Computed values

ζ-Nb₂O₅, substitutional Fe impurity at the Nb site (FeNb), 1 in 8 by r²SCAN → calculated max. energy gap near EF 1.387 eV, calculated HOMO-LUMO gap 1.387 eV; vs experimental value: undoped Nb2O5 (amorphous): band gap 3.4 eV
HfPt₂S₃Se₃ [P3m1, trigonal], neutral Se vacancy (VSe) (site 1 of 3), 36-atom cell by HSE12 → calculated max. energy gap near EF 0.632 eV, calculated HOMO-LUMO gap 0.632 eV
AlB₅N₆ [C2, monoclinic] by GFN1-xTB (tight binding) → calculated max. energy gap near EF 5.340 eV, calculated HOMO-LUMO gap 5.340 eV
GaBAs₂ [P3m1, trigonal], substitutional Zn impurity at the Ga site (ZnGa), 1 in 9 by HSE (remark: doubtful: the k-points may have missed a band edge, or a crossing of bands) → calculated max. energy gap near EF 0.692 eV
orthorhombic InS [Pnnm, orthorhombic] by GGA-PBEsol (remark: doubtful: the k-points may have missed a band edge, or a crossing of bands) → calculated max. energy gap near EF 1.060 eV, calculated HOMO-LUMO gap 1.060 eV; vs experimental value: band gap 2.07 eV (β, orthorhombic, indirect)
CdZnSeTe [Pmn2₁, orthorhombic], substitutional Cu impurity at the Zn site (CuZn), 1 in 8 by r²SCAN+D3(BJ)-ATM → calculated max. energy gap near EF 0.973 eV, calculated HOMO-LUMO gap 0.000 eV
Zn2Si3O8 [C2/m], H substituting for O (site 1 of 4), 1 in 24 by HISS → calculated max. energy gap near EF 3.248 eV, calculated HOMO-LUMO gap 2.289 eV, net magnetic moment of the simulation cell (spin only) 1 μ_B, max. atomic spin moment ms 0.077 μ_B
CaIn₂O₄ [Cmcm, orthorhombic], substitutional P impurity at the O site (PO) (next to 2 Ca and 3 In), 1 in 16 by HSE (remark: doubtful) → calculated max. energy gap near EF 1.018 eV; vs experimental value: undoped CaIn2O4 (orthorhombic, Pnma): band gap 3.88 eV (powder, diffuse reflectance)
YH₂Cl [P6/mmm, hexagonal], neutral Y self-interstitial (Yᵢ), 32-atom cell by r²SCAN → calculated max. energy gap near EF 0.636 eV, calculated HOMO-LUMO gap 0.000 eV
Ag₂PbSnCl₆ [R3, rhombohedral], neutral Ag vacancy (VAg) (site 1 of 2), 30-atom cell by HSE → calculated max. energy gap near EF 2.222 eV, calculated HOMO-LUMO gap 0.788 eV, net magnetic moment of the simulation cell (spin only) 1 μ_B, max. atomic spin moment ms 0.278 μ_B
Li2TiTeO6 [R3], Zr substituting for Ti, 1 in 4 by LC-ωPBE → calculated max. energy gap near EF 9.498 eV, calculated HOMO-LUMO gap 9.498 eV; vs experimental value: undoped Li2TiTeO6 (Pnn2): band gap 3.67 eV
Sn₂Si₅Ge₇ [P1, triclinic], neutral Si antisite on the Sn site (SiSn) (site 1 of 2), 28-atom cell by HSE → calculated max. energy gap near EF 0.938 eV, calculated HOMO-LUMO gap 0.938 eV
Pb2Ti4O9F2 [C2/m], neutral Ti vacancy (next to 1 F and 5 O), 34-atom cell by HSE → calculated max. energy gap near EF 1.178 eV, calculated HOMO-LUMO gap 0.884 eV, net magnetic moment of the simulation cell (spin only) 2 μ_B, max. atomic spin moment ms 0.802 μ_B; vs experimental value: undoped Pb2Ti4O9F2 (C2/m): band gap 3.0 eV (powder, UV-visible diffuse reflectance)
Ba₃W₂O₉ [R3̄c, rhombohedral] by DD-RSH-CAM → calculated max. energy gap near EF 6.525 eV, calculated HOMO-LUMO gap 6.525 eV
ZrSiO4 [I41/amd], W substituting for Si, 1 in 6 by HSE → calculated max. energy gap near EF 3.290 eV, calculated HOMO-LUMO gap 2.173 eV, net magnetic moment of the simulation cell (spin only) 2 μ_B, max. atomic spin moment ms 1.400 μ_B; vs experimental value: undoped ZrSiO4 (body-centred tetragonal, I41/amd): band gap 6.5 eV (approximate)
TlHClBr [Cm] by HSE → calculated max. energy gap near EF 4.404 eV, calculated HOMO-LUMO gap 4.404 eV
Cd2Zn2S3Se [R3m], neutral Cd vacancy (site 1 of 2), 32-atom cell by HSE → calculated max. energy gap near EF 1.929 eV, calculated HOMO-LUMO gap 0.000 eV, net magnetic moment of the simulation cell (spin only) 1.996 μ_B, max. atomic spin moment ms 0.283 μ_B
weberite-type Na₂Te₂O₇, substitutional N impurity at the O site (NO) (3-fold site), 1 in 28 by TASK → calculated max. energy gap near EF 1.835 eV, calculated HOMO-LUMO gap 1.835 eV
Zn₂SiO₄ phase II, substitutional Pd impurity at the Zn site (PdZn), 1 in 12 by r²SCAN+rVV10 → calculated max. energy gap near EF 1.419 eV, calculated HOMO-LUMO gap 1.419 eV; vs experimental value: undoped Zn2SiO4 (willemite, R-3): band gap 5.4 eV
MgP₂ [Cmce, orthorhombic] by RS-DDH → calculated max. energy gap near EF 1.264 eV, calculated HOMO-LUMO gap 1.264 eV
Pb₄SnSe₂Te₃ [Cm, monoclinic], neutral Te vacancy (VTe) (next to 5 Pb and 1 Sn), 30-atom cell by SCAN0 → calculated max. energy gap near EF 1.394 eV, calculated HOMO-LUMO gap 1.394 eV
24R-SiC [R3m, rhombohedral], substitutional Ge impurity at the C site (GeC) (site 3 of 8), 3.12% Ge by HSE → calculated max. energy gap near EF 0.863 eV, calculated HOMO-LUMO gap 0.863 eV; vs experimental value: undoped SiC (24R, R3m): band gap 2.73 eV (8 K, exciton energy gap)
double perovskite Ca₂AlNbO₆, neutral Nb vacancy (VNb), 40-atom cell by RS-DDH → calculated max. energy gap near EF 2.347 eV, calculated HOMO-LUMO gap 0.000 eV, net magnetic moment of the simulation cell (spin only) 5 μ_B, max. atomic spin moment ms 0.697 μ_B
scheelite-type SrMoO₄, substitutional Ti impurity at the Mo site (TiMo), 1 in 4 by r²SCAN+D3(BJ)-ATM → calculated max. energy gap near EF 3.013 eV, calculated HOMO-LUMO gap 0.642 eV
Ba₂Ca₂As₂O [I4/mmm, tetragonal], neutral Ca antisite on the Ba site (CaBa), 35-atom cell by HSE → calculated max. energy gap near EF 1.237 eV, calculated HOMO-LUMO gap 1.237 eV
In₂Ga₃Al₃P₈ [Pm, monoclinic], neutral Ga antisite on the In site (GaIn) (site 1 of 2), 32-atom cell by r²SCAN+rVV10 → calculated max. energy gap near EF 1.734 eV, calculated HOMO-LUMO gap 1.734 eV
HfAuAl [F4̄3m, cubic], substitutional Ga impurity at the Al site (GaAl), 1 in 16 by HSE → calculated max. energy gap near EF 0.924 eV, calculated HOMO-LUMO gap 0.924 eV
melilite-type Ba₂CoSi₂O₇, substitutional Cu impurity at the Co site (CuCo), 1 in 4 by DD-PBE0 (remark: doubtful) → calculated max. energy gap near EF 4.117 eV
GeAs2Te4 [R-3m], Sb substituting for Ge, 1 in 4 by HSE → calculated max. energy gap near EF 0.391 eV, calculated HOMO-LUMO gap 0.000 eV
Y₃Sc₄InN₈ [Cm, monoclinic], neutral Sc vacancy (VSc) (site 1 of 4), 32-atom cell by HSE → calculated max. energy gap near EF 1.195 eV, calculated HOMO-LUMO gap 0.000 eV, max. atomic spin moment ms 0.481 μ_B
breyite (CaSiO₃), substitutional Hf impurity at the Ca site (HfCa) (site 2 of 3), 1 in 6 by SCAN0 → calculated max. energy gap near EF 4.793 eV, calculated HOMO-LUMO gap 1.836 eV, net magnetic moment of the simulation cell (spin only) 2 μ_B, max. atomic spin moment ms 0.820 μ_B
Sr₂ZnTe₂F₂ [P4̄m2, tetragonal], substitutional Co impurity at the Zn site (CoZn), 1 in 4 by DD-r²SCANH → calculated max. energy gap near EF 2.590 eV, calculated HOMO-LUMO gap 2.590 eV, net magnetic moment of the simulation cell (spin only) 3 μ_B, max. atomic spin moment ms 2.553 μ_B